Simulation summary

formula & space group & expt. & functional & volume [Å³ per atom] \\
\hline
orthoferrite FeO$_3$Yb & - & volume = 11.01 Å³/atom (diffraction) & r2SCAN+U & 11.0 \\
HgCd2Se3 & Cc & - & r2SCAN+rVV10 & 28.6 \\
matlockite (ClFPb) & P4/nmm & volume = 20.40 Å³/atom (diffraction) & r2SCAN & 20.4 \\
Ba2Ta6O15(SeO3)2 & C2/m & - & r2SCAN & 14.5 \\
monoclinic Nb$_2$O$_5$ & P2$_1$/m & Nb2O5 (C2/c): volume = 11.91 Å³/atom (diffraction) & r2SCAN+rVV10 & 12.3 \\
monoclinic C$_4$Ti$_2$V$_3$ & C2/m & - & r2SCAN & 10.3 \\
CsTa(PO4)2 & C2/m & - & r2SCAN & 16.9 \\
GaAlO3 & Pna21 & - & r2SCAN & 9.5 \\
trigonal SZn & P3m1 & SZn (P63mc): volume = 19.81 Å³/atom (diffraction) & r2SCAN & 19.6 \\
tetragonal Ba$_2$CaO$_6$W & I4/m & volume = 14.76 Å³/atom (diffraction) & r2SCAN & 14.8 \\
orthorhombic CdHg$_2$S$_2$Se & Cmc2$_1$ & - & r2SCAN+rVV10 & 26.5 \\
HoAlO3 & Pnma & volume = 10.16 Å³/atom (diffraction) & r2SCAN & 10.1 \\